Computed values

| formula | space group | case | functional | volume [Å³/atom] | experimental value |
|---|---|---|---|---|---|
| tetragonal Hf₄GaSi | I422, tetragonal | - | BEEF-vdW | 19.3 | - |
| cubic CaMgIn₂ | Fm3̄m, cubic | - | LDA | 23.5 | - |
| cubic MgHfPtZn | F4̄3m, cubic | pressure: 15 GPa | optPBE-vdW | 15.7 | - |
| tetragonal Y₆PdPtAg₄ | I4/mmm, tetragonal | - | HISS | 23.3 | - |
| rhombohedral ordered Mg₀.₅Cd₀.₂₅Zn₀.₂₅O | R3m, rhombohedral | uniaxially strained by +1% along [0001] | MACE-MPA-0 (machine-learned potential) | 10.8 | - |
| tetragonal Ti₂Co₃Al | P4/mmm, tetragonal | - | PBEsol | 12.3 | - |
| orthorhombic Mo₅Pt₃ | Cmmm, orthorhombic | - | PBEsol | 15.0 | - |
| rhombohedral BeCd₂ZnSe₄ | R3m, rhombohedral | - | SOGGA | 23.5 | - |
| orthorhombic BaPtAu₄ | Cmmm, orthorhombic | pressure: 1 GPa | HISS | 21.3 | - |
| ScAgZnAl | F-43m | +1% biaxial strain in the (001) plane | HSE06 | 17.3 | - |
| hexagonal Nb₄GaC₂P | P6̄m2, hexagonal | - | optB88-vdW | 14.2 | - |
| cubic ZrZnGa | F4̄3m, cubic | - | vdW-DF-cx | 18.4 | - |
| monoclinic ordered BeCdSe₀.₅S₁.₅ | Pm, monoclinic | - | r²SCAN | 20.0 | - |
| B2 RhMg | - | - | SCAN | 14.6 | volume = 14.88 Å³/atom (diffraction) |
| layered lithium cobalt oxide | R3̄m, rhombohedral | uniaxially strained by +1.2% along [11̄00] | PET-MAD-S 1.6+D3(BJ) (machine-learned potential) | 7.9 | unstrained LiCoO2 (R-3m): volume = 8.04 Å³/atom (298 K, diffraction) |
| monoclinic Ba₄AgAu₃Sb₄ | C2, monoclinic | - | r²SCAN | 31.5 | - |